Computed values

VO2 (space group Fm-3m), at 6 GPa; LDA; net magnetization: 0.3 Bohr magnetons per atom
Fe-Ni compound FeNi (space group Pm-3m, no. 221); PBE; net magnetization: 1.7 Bohr magnetons per atom [experimental value: Fe0.5Ni0.5 (alloy, Fm-3m): saturation moment per atom = 1.56 μB (single crystal, 300 K, disordered, volume magnetization)]
Ge2VSbTe5 (space group P3m1, no. 156), -0.8% biaxial strain in the (0001) plane; r2SCAN; net magnetization: 0.2 Bohr magnetons per atom
Ti-Mn-Fe compound Ti2MnFe (space group P4/mmm, no. 123), +2.25% biaxial strain in the (001) plane; LDA (VWN); net magnetization: 0.1 Bohr magnetons per atom
FeBr2, sheet; LDA (VWN); net magnetization: 1.3 Bohr magnetons per atom
bismuth ruthenium aluminum oxide Bi2RuAlO6 (space group R-3, no. 148); PBEsol; net magnetization: 0.1 Bohr magnetons per atom
manganese gallium germanide MnGaGe (space group P4/nmm, no. 129), +0.5% biaxial strain in the (100) plane; LDA; net magnetization: 0.8 Bohr magnetons per atom [experimental value: unstrained MnGaGe (P4/nmm): saturation moment per atom = 0.5533 μB (4.2 K, saturation magnetization)]
MnSiN2 (space group Pna2_1, no. 33), +1.2% biaxial strain in the (001) plane; PBEsol; net magnetization: 0.0 Bohr magnetons per atom
NiCr2P2O10 (space group P2_1/c, no. 14); r2SCAN; net magnetization: 0.1 Bohr magnetons per atom
LaMnFeGe2 (space group I-4m2), +4.5% uniaxial strain along [110], other dimensions held; PBE; net magnetization: 0.7 Bohr magnetons per atom
gadolinium yttrium telluride GdYTe2 (space group P-6m2, no. 187); PBEsol; net magnetization: 2.1 Bohr magnetons per atom
nickel tungsten oxide NiWO4 (space group P2/c, no. 13), -1.2% uniaxial strain along [100]; BLYP; net magnetization: 0.3 Bohr magnetons per atom